RbKBr2F2 (Cmcm) by SevenNet-0 (machine-learned potential) => highest Gamma-point phonon wavenumber of the calculated cell 302.7 cm-1, enthalpy of mixing ΔH_mix from the I4/mmm end members KBrF and RbBrF 3.840 meV/atom
ordered Hf0.5Zr0.5Cl2 (Pm, monoclinic) by rev-vdW-DF2 => highest Gamma-point phonon wavenumber of the calculated cell 335.0 cm-1
Bi1 In2 O8 P1 (Immm, orthorhombic) by PBEsol => highest Gamma-point phonon wavenumber of the calculated cell 752.6 cm-1
Ca2 Ra3 Se3 Sr1 Te3 (Cm, monoclinic) by PBEsol => highest Gamma-point phonon wavenumber of the calculated cell 174.4 cm-1, enthalpy of mixing ΔH_mix from the R3m end members RaSrSeTe and RaCaSeTe 3.551 meV/atom, harmonic mean of the directional hole effective masses 0.410 m_e
F6 Hg1 Sr2 (Immm, orthorhombic) by r2SCAN+D3(BJ)-ATM => highest Gamma-point phonon wavenumber of the calculated cell 353.8 cm-1
TaOI3 (C2/m) by r2SCAN+D3(BJ) => highest Gamma-point phonon wavenumber of the calculated cell 394.5 cm-1
hcp Ag (P6_3/mmc, hexagonal) by EAM (force field) => highest Gamma-point phonon wavenumber of the calculated cell 166.5 cm-1
Hf2 O8 Pb1 Zr1 (I-4, tetragonal) by SevenNet-l3i5 (machine-learned potential) => highest Gamma-point phonon wavenumber of the calculated cell 675.7 cm-1
Br2 Cl1 Li3 (Imm2, orthorhombic) by r²SCAN => highest Gamma-point phonon wavenumber of the calculated cell 370.4 cm-1
ordered In0.25Ga0.75P (Amm2, orthorhombic) by r²SCAN => highest Gamma-point phonon wavenumber of the calculated cell 390.6 cm-1, enthalpy of mixing ΔH_mix from the P42/mnm end members GaP and InP 24.58 meV/atom
F1 S1 Y1 (Pnma, orthorhombic) by PBEsol => highest Gamma-point phonon wavenumber of the calculated cell 444.4 cm-1
Sn3PtO8 (Immm) by PET-OMAD-S (machine-learned potential) => highest Gamma-point phonon wavenumber of the calculated cell 739.4 cm-1, enthalpy of mixing ΔH_mix from the Pnnm end members PtO2 and SnO2 25.06 meV/atom
Al2S3 (Cm) by PET-MAD-S 1.6+D3(BJ) (machine-learned potential) => highest Gamma-point phonon wavenumber of the calculated cell 538.1 cm-1
MnO (Cmc21), -3% biaxial strain in the (001) plane, other dimensions held by r²SCAN => highest Gamma-point phonon wavenumber of the calculated cell 549.2 cm-1, maximum local spin moment 3.981 μ_B, elastic strain energy 17.97 meV/atom, average in-plane stress (σxx + σyy)/2 (tensile > 0) -7.806 GPa; vs measured: unstrained MnO (rhombohedrally distorted rocksalt, antiferromagnetic, Fm-3m): ordered moment = 4.55 μB (for Mn, 7.7 K, neutron powder diffraction)
Al1 La3 O1 (Pm-3m, cubic) by PBEsol => highest Gamma-point phonon wavenumber of the calculated cell 372.3 cm-1, Poisson's ratio νH in the Hill approximation 0.268, vL (polycrystal) 4.532 km s⁻¹, S-wave velocity of the polycrystalline material 2.552 km s⁻¹, θD from the mean sound velocity 291.0 K
As2 Cu1 Hg2 O8 (P-1, triclinic) by HSE06 => highest Gamma-point phonon wavenumber of the calculated cell 867.6 cm-1, maximum local spin moment 0.758 μ_B